{"formula": "Zr4C3N", "sg": "Pm-3m", "xc": "MACE-MPA-0 (machine-learned potential)", "ΘD (elastic) [K]": 748.1}
{"formula": "CdMnSeTe", "sg": "R3m", "case": "(11-20) surface, 4.4 Å film", "xc": "PBE", "remark": "not the ground state", "highest spin moment of any atom [μ_B]": 4.790}
{"formula": "ordered Si0.5Ge0.5", "sg": "I-4m2, #119", "case": "neutral Cu interstitial (Cu_i), 30-atom simulation cell", "xc": "GFN1-xTB (tight binding)", "calculated occupied-unoccupied gap [eV]": 0.000}
{"formula": "SrSnO2(0 1 0) surface", "sg": "P2_1/m, #11", "case": "4.4-Å-thick slab", "xc": "PET-OMAD-S (machine-learned potential)", "surface formation energy [J/m2]": 0.27}
{"formula": "Li2PNO2", "sg": "Cmc2_1, #36", "xc": "r2SCAN+D3(BJ)-ATM", "calculated largest gap near EF [eV]": 6.530, "calculated occupied-unoccupied gap [eV]": 6.530}
{"formula": "LiCo3Fe3Ge4", "sg": "R3m, #160", "xc": "rSCAN", "density of states N(E) averaged over approximately EF ± 0.4 eV [states/eV per atom]": 0.639, "spin polarization around the Fermi energy [%]": -35.78, "highest spin moment of any atom [μ_B]": 2.494}
{"formula": "HfTiSi4", "sg": "Amm2", "case": "neutral Si vacancy (site 2 of 4), 30-atom cell", "xc": "PBEsol", "average displacement of first-nearest-neighbor atoms away from the defect site [Å]": -0.044, "largest atomic shift in the host crystal [Å]": 0.260}
{"formula": "Ta3WMo2", "sg": "Amm2, #38", "xc": "r2SCAN", "calculated energy gap [eV]": 0.00}
{"formula": "wurtzite indium(III) antimonide", "xc": "MACE-MPA-0 (machine-learned potential)", "V/N [Å³/atom]": 36.1, "lab value": "InSb (F-43m): volume = 33.98 Å³/atom (diffraction)"}
{"formula": "AlGaZnO4", "sg": "R3m", "case": "N substituting for O (next to 3 Ga), 6.25% N", "xc": "PBE", "total spin magnetic moment of the cell [μ_B]": 1, "highest spin moment of any atom [μ_B]": 0.494}
{"formula": "FeSi-type osmium monosilicide", "sg": "P2_13, #198", "xc": "PET-OMat-S (machine-learned potential)", "V/N [Å³/atom]": 13.8, "lab value": "volume = 13.22 Å³/atom (diffraction)"}
{"formula": "CoAl6", "sg": "Immm", "case": "(010) surface, 9.4 Å film", "xc": "r2SCAN", "remark": "doubtful: it includes the strain energy of another functional's geometry", "surface formation energy [J/m2]": 1.39}